DFT results

When CaCdNi5Zn5 [No. 156] is calculated with DFT (PBEsol), the volume is 14.3 Å³/atom.
We ran DFT (PBE) on ThCr2Si2-type BaRu2As2 [No. 139] and found that its volume is 21.7 Å³/atom.
We ran DFT (r2SCAN) on hexagonal zinc telluride [No. 186] (uniaxially strained by -2% along [0001]) and found that its volume is 28.2 Å³/atom. When unstrained ZnTe (P63mc) is measured, the volume is 27.59 Å³/atom (diffraction).
We ran DFT (PBEsol) on BaCaTi2O6 [Imm2] (+2% biaxial strain in the (001) plane) and found that its volume is 12.6 Å³/atom.
When HfW2MoSi4 [No. 47] (external pressure of 10 GPa) is calculated with PET-OMAD-S (machine-learned potential), the volume is 14.2 Å³/atom.
When BaSrRu2O6 [No. 38] is calculated with DFT (PBEsol), the volume is 12.4 Å³/atom.
We ran DFT (PBE) on InScAl2O6 [No. 14] ((001) biaxial strain, ε = +1%) and found that its volume is 11.4 Å³/atom.
We ran GFN1-xTB (tight binding) on Ge5Si3 [No. 156] (uniaxially strained by -1% along [11-20]) and found that its volume is 23.3 Å³/atom.
We ran DFT (PBEsol) on CdZn4Te5 [No. 119] (external pressure of 2 GPa) and found that its volume is 28.0 Å³/atom.
When NaBiS2 (sodium bismuth sulfide) [No. 141] is calculated with SevenNet-l3i5+D3(BJ) (machine-learned potential), the volume is 22.8 Å³/atom.
When HfVAsP [No. 44] is calculated with PET-OMat-S (machine-learned potential), the volume is 16.7 Å³/atom.
We ran DFT (PBE) on bromellite (beryllium oxide) ((0001) biaxial strain, ε = +1%) and found that its volume is 7.1 Å³/atom. Experimentally, unstrained BeO (P63mc) has a volume of 6.90 Å³/atom (diffraction).
We ran DFT (PBEsol) on AuZn [No. 166] and found that its volume is 15.6 Å³/atom. In experiments on AuZn (Pm-3m), the volume is 15.58 Å³/atom (diffraction).
We ran r2SCAN+D3(BJ)-ATM on Ti3IrSi4 [No. 6] and found that its volume is 14.2 Å³/atom.
When Co3PO4F3 [No. 146] is calculated with MACE-MPA-0 (machine-learned potential) (remark: doubtful: it relaxed to a cell whose proportions differ from the given one's by over 8%), the volume is 16.4 Å³/atom.
We ran Stillinger-Weber (force field) on Hg3SeTe2 [No. 156] and found that its volume is 31.8 Å³/atom.